According to MACE-MPA-0 (machine-learned potential), Ca4CSeI2 [C2/m, No. 12] has a bulk modulus B$_{0}$ of 35 GPa.
According to DFT (PBEsol), TiMoN$_{2}$ [P6$_{3}$/mmc, #194] has a bulk modulus B$_{0}$ of 332 GPa.
At the DFT (PBEsol) level, PbGe3 [Cm] shows a bulk modulus B$_{0}$ of 48 GPa.
At the SevenNet-l3i5 (machine-learned potential) level, HfSiC$_{2}$ [R3m, #160] (remark: doubtful: the cell is unstable against strain in DFT) shows a bulk modulus B$_{0}$ of 166 GPa.
According to PBE+D3(BJ), Nb$_{2}$S$_{3}$Te [Pmn2$_{1}$, #31] has a bulk modulus B$_{0}$ of 47 GPa.
At the DFT (PBE) level, Ag$_{3}$Cl$_{2}$Br [I4/mmm, #139] shows a bulk modulus B$_{0}$ of 41 GPa.
According to DFT (LDA), MgZnSe$_{2}$ [R3m, #160] has a bulk modulus B$_{0}$ of 63 GPa.
At the PET-OMAD-S+D3(BJ) (machine-learned potential) level, PbSi$_{5}$C$_{6}$ [P31m, #157] shows a bulk modulus B$_{0}$ of 202 GPa.
At the PET-OMat-S (machine-learned potential) level, Ce4MnFe3Si4 [P-4m2] shows a bulk modulus B$_{0}$ of 80 GPa.
According to SevenNet-l3i5 (machine-learned potential), HfVCN [P3m1, #156] has a bulk modulus B$_{0}$ of 291 GPa.
According to DFT (PBEsol), L12 Ni$_{3}$Mn has a bulk modulus B$_{0}$ of 207 GPa.
According to MACE-MPA-0 (machine-learned potential), BaTi$_{2}$SnO$_{6}$ [Fm$\bar{3}$m, #225] has a bulk modulus B$_{0}$ of 176 GPa.
According to PBE+D3(BJ), delta-GaSe [P63mc] has a bulk modulus B$_{0}$ of 31 GPa. As measured, GaSe (P-6m2) has a bulk modulus of 35.5 GPa (synchrotron X-ray diffraction in a diamond anvil cell).
According to DFT (PBEsol), SnSiC$_{2}$ [P3m1, #156] (on the lattice of PbSiC2) has a bulk modulus B$_{0}$ of 123 GPa.
According to SevenNet-l3i5 (machine-learned potential), Hf$_{3}$Zr$_{2}$C$_{4}$N [R3m, #160] has a bulk modulus B$_{0}$ of 232 GPa.
According to rev-vdW-DF2, Ge$_{2}$O$_{3}$ [Cmcm, #63] has a bulk modulus B$_{0}$ of 62 GPa.
At the SevenNet-0 (machine-learned potential) level, Mg2SnSiSb4 [I-4] shows a bulk modulus B$_{0}$ of 40 GPa.
According to SevenNet-l3i5 (machine-learned potential), Ni$_{5}$Co$_{3}$Al$_{8}$ [Pmmm, #47] has a bulk modulus B$_{0}$ of 164 GPa.
According to rev-vdW-DF2, cubic SrSnO$_{3}$ has a bulk modulus B$_{0}$ of 134 GPa.
At the PET-OMat-S (machine-learned potential) level, NbVO$_{4}$ [I4$_{1}$md, #109] shows a bulk modulus B$_{0}$ of 194 GPa.
At the PET-OMat-S+D3(BJ) (machine-learned potential) level, YIn$_{5}$N$_{6}$ [P$\bar{3}$m1, #164] shows a bulk modulus B$_{0}$ of 156 GPa.
According to GFN1-xTB (tight binding), TiSi$_{5}$N$_{8}$ [I$\bar{4}$, #82] has a bulk modulus B$_{0}$ of 200 GPa.
At the PET-OMat-S (machine-learned potential) level, Cr3Si4As2 [C222] shows a bulk modulus B$_{0}$ of 166 GPa.
According to SevenNet-l3i5 (machine-learned potential), LiFeMn$_{2}$O$_{6}$ [R3, #146] has a bulk modulus B$_{0}$ of 130 GPa.
At the DFT (PBEsol) level, In2AlAs2Sb [P3m1] shows a bulk modulus B$_{0}$ of 54 GPa.
At the DFT (PBE) level, alpha-quartz SiO$_{2}$ [P3$_{2}$21, #154] shows a bulk modulus B$_{0}$ of 31 GPa. In the lab, it shows a bulk modulus of 37.7 GPa (alpha-quartz, single crystal, 298 K, adiabatic, ultrasonic interferometry).
At the MACE-MPA-0 (machine-learned potential) level, Hg$_{3}$SeTe$_{2}$ [I$\bar{4}$m2, #119] shows a bulk modulus B$_{0}$ of 37 GPa.
At the DFT (PBEsol) level, LaTl$_{3}$ [Pm$\bar{3}$m, #221] (on the lattice of LaIn3) shows a bulk modulus B$_{0}$ of 71 GPa.
At the PET-OMat-S (machine-learned potential) level, InGaAlN3 [Cm] shows a bulk modulus B$_{0}$ of 154 GPa.
At the PET-OMat-S (machine-learned potential) level, CoAuCuIn [F$\bar{4}$3m, #216] shows a bulk modulus B$_{0}$ of 123 GPa.
At the PET-OMAD-S (machine-learned potential) level, Mg$_{3}$ZnO$_{4}$ [R$\bar{3}$m, #166] shows a bulk modulus B$_{0}$ of 173 GPa.
At the rVV10 level, Ga$_{2}$TeSe [R3m, #160] shows a bulk modulus B$_{0}$ of 29 GPa.